CaOsS3 (Pm-3m) by PBE => density of states within about 0.2 eV of the Fermi energy 0.975 states/eV per atom, spin polarization P close to the Fermi level 18.77 %, largest local spin magnetic moment μ_spin 1.158 μB, total-energy difference E − E_I4/mcm 323.3 meV per atom
Zn₃Cd₃STe₅ (Cm) by PET-OMAD-S (machine-learned potential) => B_0 46 GPa
NbS₂, two-dimensional crystal, in-plane strain: +1.5%, biaxial by PBE (remark: without LO-TO splitting) => top zone-centre optical mode 368 cm⁻¹
Ta3SbO10 (Pm), +1.5% uniaxial strain along [010] by PBE (remark: doubtful) => hole conductivity effective mass (directional harmonic mean) 2.261 m_0
SnCO₄ (I4̄) by revPBE (remark: without LO-TO splitting) => top zone-centre optical mode 932 cm⁻¹
B1 AgF, (110) biaxial strain, ε = +1% by MACE-MPA-0 (machine-learned potential) => average volume per atom 16.0 Å3/atom [observed: unstrained AgF (Fm-3m): volume = 14.89 Å³/atom (diffraction)]
AlGa₃In₂N₆ (P3m1) by PBEsol => hole conductivity effective mass (directional harmonic mean) 0.343 m_0, Voigt–Reuss–Hill shear modulus 80.10 GPa, Young's modulus E in the Hill approximation 207.0 GPa, C11 290.3 GPa, C12 104.4 GPa
LiGeTaO5 (C2/c), +1.2% uniaxial strain along [010] by HSE06@PBE => computed band gap 5.79 eV
ZnCdSe₂ (P4̄m2), (001) biaxial strain, ε = +2% by r2SCAN => effective mass of electrons 0.11 m_0
Pd₁₀LaNa (P6/mmm) by PBEsol => average volume per atom 17.6 Å3/atom
Sc₅BN₆ (P3m1) by r2SCAN => effective mass of electrons 0.35 m_0
AlIn₂PAs₂ (I4̄m2) by LDA => C13 52.64 GPa, C33 97.28 GPa, C44 45.20 GPa, Voigt-Reuss-Hill Poisson ratio ν_VRH 0.283, Vickers hardness (empirical model) 5.210 GPa, polycrystalline longitudinal sound velocity 4.835 km/s
Li2TaNbO6 (C2), -2.25% biaxial strain in the (001) plane, other dimensions held by HSE06@PBE => computed band gap 5.48 eV
ZrS2 (Pa-3) by PBEsol (remark: doubtful: it includes the strain energy of another functional's geometry) => total-energy difference E − E_Fm3̄m 18.60 meV per atom
NaFeO2 (R-3m), +1.6% uniaxial strain along [0001] by r2SCAN => largest local spin magnetic moment μ_spin 3.853 μB [observed: unstrained NaFeO2 (β, Pna21): ordered moment = 4.2 μB (for Fe, 290 K)]
Al₆GaSb₇ (I4̄m2), +1% (001) biaxial strain, out-of-plane dimension fixed by PBEsol => computed direct gap E_g,dir 0.812 eV
Zr₃S₄Se₂ (P3m1) by rev-vdW-DF2 => average volume per atom 23.3 Å3/atom
AlGaIn₂N₄ (Cm) by PET-OMat-S (machine-learned potential) => average volume per atom 13.5 Å3/atom
TiY₃O₆ (P6̄2m) by r2SCAN => formation energy from the elements -3.48 eV atom⁻¹
NiO (P4/nmm), in the GeO lattice by optB88-vdW => density of states within about 0.4 eV of the Fermi energy 1.202 states/eV per atom
SnAg₂Au₃ (C2/m) by PBEsol => density of states within about 0.2 eV of the Fermi energy 0.230 states/eV per atom
Ge₂Si₅C (Pmm2), strained +5.4% in shear between [010] and [001] by PET-OMat-S (machine-learned potential) => strain energy 12.66 meV per atom, stress in shear 4.081 GPa
Pt7Cu (Fm-3m) by GFN1-xTB (tight binding) => polycrystalline longitudinal sound velocity 3.236 km/s, transverse elastic wave velocity in the polycrystal 0.674 km/s, Debye temperature (elastic) 89.60 K
Al₅Cu₂IrRu (Pmm2) by r2SCAN => net spin moment 0.16 μ_B/atom